Simulation summary

| Formula | Space group | System | Method | Remark | Result | experiment |
|---|---|---|---|---|---|---|
| layered perovskite MnK2F4 | - | neutral vacant fluorine site (Va_F) (6-fold site), supercell of 28 atoms | PBEsol | - | mean outward shift of the defect site's first shell of neighbours -0.162 Å; largest shift of a host atom 0.189 Å | - |
| Sn5Ge5H4 | - | 2D sheet, fluorine replacing the outermost hydrogen | PBE | - | mean distance to the nearest neighbour 2.212 Å; height between the outermost atoms 11.72 Å; distance from a replaced site to the nearest atom of the rest of the film 1.775 Å | - |
| HfTi7Si8 (hafnium titanium silicide) | Fmmm | neutral vacant silicon site (Va_Si) (site 2 of 2), 32-atom simulation cell, with respect to the elemental phases | PBEsol | doubtful | defect formation energy 2.2 eV | - |
| GeBi2Te4 | R3m | - | r2SCAN | - | hole mass (harmonic mean over directions) 0.383 m_e | - |
| Al6P4SbAs | Cm | (010) surface, 6.0 Å film | PET-MAD-S 1.6 (machine-learned potential) | - | surface energy 1.0 J/m2 | - |
| Sn2Si5Ge7 | Cm | In substituting for Si (site 3 of 3), 1 in 10 | r2SCAN | doubtful | substitution energy 0.3 eV | - |
| GaTlSeTe | R3m | 2D sheet, 1L nanosheet | rev-vdW-DF2 | doubtful | ionization energy 6.3 eV | - |
| TiSiGe | P2/c | - | PBEsol | - | shortest distance between two atoms 2.496 Å | - |
| L12-ordered Pt3Cu | - | - | MACE-MPA-0 (machine-learned potential) | - | energy of mixing from Pt and Cu in the Fm-3m structure -103.6 meV/atom | - |
| zinc-blende GaN | - | - | SevenNet-l3i5 (machine-learned potential) | - | volume 12 Å³/atom | GaN (P63mc): volume = 11.52 Å³/atom (diffraction) |
| GeSi2N4 | Cc | neutral vacant nitrogen site (Va_N) (site 2 of 4), supercell of 28 atoms | PBE | - | net spin moment of the cell 1 μB; largest spin moment on one atom 0.086 μB | - |
| intermetallic ThAu2 | P6/mmm | neutral gold-on-thorium antisite (Au_Th), supercell of 36 atoms | PBEsol | - | density of states within about 0.4 eV of the Fermi level 0.686 states/eV per atom | - |
| intermetallic PtNi2Al3 | Cmmm | - | PBEsol | - | lattice constant a 4.120 Å; lattice constant b 12.30 Å; lattice constant c 2.994 Å; density 8.608 g/cm³; mean distance to the nearest neighbour 2.500 Å; shortest distance between two atoms 2.486 Å | - |
| Ti2SiGe | P-6m2 | (010) slab, thickness t = 7.0 Å | PBE | - | density of states within about 0.2 eV of the Fermi level 1.068 states/eV per atom | - |
| intermetallic Ni2In3 | P-3m1 | neutral vacant indium site (Va_In) (6-fold site), Ni-rich case, periodic cell with 30 atoms | PBEsol | doubtful | defect formation energy 1.7 eV | - |
| AlGaB2N4 | P3m1 | (11-20) slab, thickness t = 4.3 Å | RPBE | - | ionization energy 4.8 eV | - |
| ZnTlGaO4 (zinc thallium gallium oxide) | R3m | neutral thallium-on-gallium antisite (Tl_Ga), 28-atom simulation cell, with respect to the elemental phases | SevenNet-0 (machine-learned potential) | - | defect formation energy 3.6 eV | - |
| MoWSe3Te | P3m1 | neutral selenium-on-tellurium antisite (Se_Te), 24-atom simulation cell, with respect to the elemental phases | PBEsol | doubtful: it includes the strain energy of another functional's geometry | defect formation energy -0.9 eV | - |
| Ta2NbCN2 | Amm2 | (010) surface, 9.2 Å film | PBE | - | work function 4.5 eV | - |
| orthorhombic BiF3 | - | - | PBE | - | energy of formation -2.5 eV/atom | formation enthalpy = -899.6 kJ/mol (solution calorimetry) |
| MoWGe2Si2 | - | thin (100)-oriented layer, approximately 8 Å thick, indexed in the ordered unit cell, with V on the outermost Ge sites | PBEsol | - | work function 4.0 eV | - |
| Si9C | R3m | neutral vacant silicon site (Va_Si) (site 8 of 9), supercell of 40 atoms | r2SCAN | - | density of states within about 0.4 eV of the Fermi level 0.111 states/eV per atom | - |
| rock-salt SrSe | - | neutral vacant strontium site (Va_Sr), supercell of 32 atoms | r2SCAN | doubtful: the moment doesn't fit the electron count, so bands are partly filled on this k-mesh | net spin moment of the cell 1.778 μB; largest spin moment on one atom 0.169 μB | - |
| InGaAlP3 (indium gallium aluminum phosphide) | P3m1 | cadmium at the indium position (Cd_In), 1 out of 4 | PBEsol | doubtful: the moment doesn't fit the electron count, so bands are partly filled on this k-mesh | calculated widest gap near the Fermi level 0.897 eV; calculated gap between filled and empty levels 0.000 eV | - |
| Al2NAs | P-4m2 | - | revPBE+D3(BJ) | - | density of states within about 0.4 eV of the Fermi level 0.196 states/eV per atom | - |
| VNb2Ta3AsP5 | Cm | - | MACE-MPA-0 (machine-learned potential) | - | energy of formation -0.8 eV/atom | - |
| LiC (lithium carbide) | Immm | boron at the carbon position (B_C), -1.5% (100) epitaxial strain, dopant fraction 1/16 | mBJ | - | largest spin moment on one atom 0.613 μB | - |
| GeSb2Se2Te2 | R3m | 2D sheet, 2-layer slab | HSEsol | doubtful: the step to a band edge, which was taken from another method's bands, may not hold here | electron affinity 4.8 eV | - |
| MoN (molybdenum nitride) | P63/mmc | (11-20) slab, thickness t = 4.3 Å | PBEsol | - | work function 3.9 eV | MoN (phase not stated): work function = 5.33 eV (capacitor top electrode material) |
| monoclinic InSe | - | 2D sheet, 2-layer slab | PBE+D3 | - | electron affinity 4.0 eV | InSe (layered, R3m): electron affinity = 4.45 eV (few layers) |
| CdBaSbF | P4/nmm | (100) slab, thickness t = 9.3 Å | PET-OMat-S+D3(BJ) (machine-learned potential) | - | surface energy 0.7 J/m2 | - |
| zinc-blende SiGe | - | (110) slab, 6.0-Å-thick slab passivated with hydrogen | HSE06@PBE | - | calculated band gap 2.2 eV | Si0.5Ge0.5 (alloy, amorphous): optical gap = 1.43 eV (film, hydrogenated a-Si,Ge:H, about 50 at.% Ge, magnetron sputtered, Tauc plot) |